With TASK, we obtain for Sn-site Na (Na$_{\mathrm{Sn}}$) in rutile tin dioxide (with 25% sodium) a net spin moment of the cell of 3 μB and a largest spin moment on one atom of 0.740 μB. Calculations on Pt-site Ag (Ag$_{\mathrm{Pt}}$) (site 4 of 4) in Pt$_{9}$CuSn$_{2}$ [#123] (site fraction 1/18) with SG4 yield a density of states within about 0.4 eV of the Fermi level of 0.710 states/eV per atom. Calculations on a (001) film of PtCu$_{2}$ (approx. thickness 11 Å, Fe instead of the outermost Cu) with hybrid DFT (HSE06) yield a work function of 4.77 eV. Calculations on the neutral N interstitial (N$_{\mathrm{i}}$) in RhPd$_{4}$ [#166] (35 atoms per supercell) with DFT (r2SCAN) yield a density of states within about 0.4 eV of the Fermi level of 1.561 states/eV per atom. Calculations on La$_{2}$Y$_{3}$Pt$_{2}$ [#2] with DFT-PBEsol yield a lattice constant a of 3.726 Å, a lattice constant b of 6.501 Å, a lattice constant c of 8.636 Å, a density of 8.189 g/cm³, a mean distance to the nearest neighbour of 2.894 Å and a mean distance from Pt to its 7 nearest neighbours of 2.928 Å. Calculations on Fr$_{2}$Na$_{3}$I$_{5}$ [#12] with PET-MAD-S 1.6 (machine-learned potential) yield a volume of 44.7 Å³ per atom. Calculations on a neutral missing Ga atom (v$_{\mathrm{Ga}}$) (site 1 of 3) in Sr$_{2}$Au$_{3}$Ga$_{4}$Bi [#115] (30 atoms per supercell) with r2SCAN+D4 yield a density of states within about 0.4 eV of the Fermi level of 0.412 states/eV per atom. With hybrid DFT (HSE06), we obtain for a sheet of Tl$_{2}$HfSe$_{3}$ [#11] (2-layer) an ionization energy of 4.13 eV. With DFT (r2SCAN), we obtain for Pd$_{5}$Cd [#123] a density of states within about 0.4 eV of the Fermi level of 1.166 states/eV per atom. With optPBE-vdW, we obtain for Sr$_{4}$PbO$_{6}$ [#167] a formation energy of -2.52 eV per atom. Calculations on a Ba$_{7}$Sr$_{4}$Ca(10$\bar{1}$0) slab [#164] (thickness t = 17.5 Å) with DFT (r2SCAN) yield a surface energy of 0.41 J/m². Calculations on Ga-site Al (Al$_{\mathrm{Ga}}$) (10-fold site) in BaZn$_{2}$Ga$_{6}$ [#123] (site fraction 1/24) with DFT-PBEsol (remark: doubtful) yield a density of states within about 0.4 eV of the Fermi level of 0.332 states/eV per atom. With hybrid DFT (HSE06), we obtain for Zn-site Cd (Cd$_{\mathrm{Zn}}$) (site 2 of 2) in cation-ordered wurtzite Zn$_{3}$WN$_{4}$ (site fraction 1/12) a computed widest gap near the Fermi level of 3.632 eV and a computed gap between filled and empty levels of 3.632 eV. As measured, undoped Zn3WN4 (Pmn21) has a band gap of 4.0 eV (powder, diffuse reflectance). Calculations on an In$_{8}$Al(100) slab [#139] (thickness t = 10.1 Å) with HISS (remark: doubtful: it includes the strain energy of another functional's geometry) yield a surface energy of 0.41 J/m². Calculations on Sc$_{4}$TiN$_{5}$ [#139] with DFT (r2SCAN) yield a lattice constant a of 3.143 Å and a lattice constant c of 22.16 Å. With DFT-PBEsol, we obtain for a neutral Pb-on-S antisite in MgPb2S2Se [P-3m1] (24-atom cell, from the pure elements) a formation energy of 3.73 eV.